Calculated properties

With MACE-MPA-0 (machine-learned potential), we obtain for LaOPPt in P4/nmm (remark: doubtful: it relaxed to a cell whose proportions differ from the given one's by over 8%) a GH of 36.34 GPa, a Hill-averaged Young's modulus of 97.70 GPa, a C11 of 179.1 GPa, a C12 of 69.01 GPa, a C13 of 74.83 GPa and a C33 of 148.9 GPa.

Calculations on Cu5Rh7 in P3m1 with PET-OMat-S (machine-learned potential) yield a C44 of 54.71 GPa, a Poisson's ratio (Hill) of 0.326, a longitudinal acoustic velocity (polycrystalline average) of 5.221 km/s, an isotropic aggregate VS of 2.651 km/s and a ΘD (elastic) of 372.9 K.

With DFT-r2SCAN, we obtain for CoMnP in P-62m a mass density of 7.087 g/cc, a ⟨dNN⟩ of 2.278 Å, an a-axis lattice constant of 5.833 Å, a c of 3.455 Å and a mean bond length between the Co site and its 4 nearest neighbours of 2.244 Å.

Calculations on In3S4 in Cmmm (uniaxial [010] strain of -3%) with DFT-r2SCAN yield an a-axis lattice constant of 7.867 Å, a cell length b of 10.34 Å, a c of 3.863 Å, a mass density of 4.995 g/cc, a ⟨dNN⟩ of 2.596 Å and a distance from sulfur to the closest atom in its first coordination shell of 2.590 Å.

Calculations on Bi3S3Sb in P21/m (+2% equibiaxial strain in (100)) with revM06 yield a calculated smallest direct gap of 2.263 eV.

With HSE12, we obtain for Co2FeNPt in P4/mmm a calculated band-gap energy of 0.00 eV.

With DFT-r2SCAN, we obtain for C14 Co3Mo2Si (cell parameters taken from Mn2Co3Si) a B0 of 253 GPa.

With DFT-PBEsol, we obtain for N4NbTiV2 in P4/mmm ((110) in-plane biaxial strain of +2%, no out-of-plane cell relaxation) a density of states within about 0.2 eV of the Fermi energy of 0.735 states/eV per atom, a strain energy Es of 17.01 meV/atom and a direction-averaged in-plane stress σip (positive for tension) of 14.22 GPa.

Calculations on FeNiSi in P63/mmc with DFT-PBEsol yield a B0 of 208 GPa.

Calculations on BaBi4Pb4S2Sr3 in Amm2 with DFT-r2SCAN yield a ΔHf of -0.71 eV/atom.

With DFT-r2SCAN, we obtain for a freestanding sheet of Cl2NbSe2 (uniaxial strain of +2% in the sheet plane, transverse to the shortest primitive vector, no Poisson relaxation) an electron effective mass m* of 1.48 m0.

With vdW-DF2, we obtain for Ba2Sr4N3H3 in C2/m (+1% biaxial strain in the (010) plane) an electron effective mass m* of 0.58 m0.

With SevenNet-l3i5 (machine-learned potential), we obtain for AgCu3 in Pmm2 (remark: without LO-TO splitting) a highest Γ-point phonon frequency of 225 1/cm.

Calculations on As2Ge3S3Te3 in R3m with r2SCAN+rVV10 yield a mass density of 5.363 g/cc, a ⟨dNN⟩ of 2.652 Å, an a-axis lattice constant of 3.896 Å, a c of 59.84 Å and a mean first-shell distance ⟨R⟩ for the As site of 2.776 Å.

With rVV10, we obtain for C10H22 in P-1 (at 1.5 GPa) a mean atomic volume of 6.6 Å3/atom. In experiments on C10H22 (P-1) at ambient pressure, the volume is 7.93 Å³/atom (150 K, diffraction).

Calculations on Bi2O6PbSr in R3 with BEEF-vdW yield a calculated band-gap energy of 1.98 eV.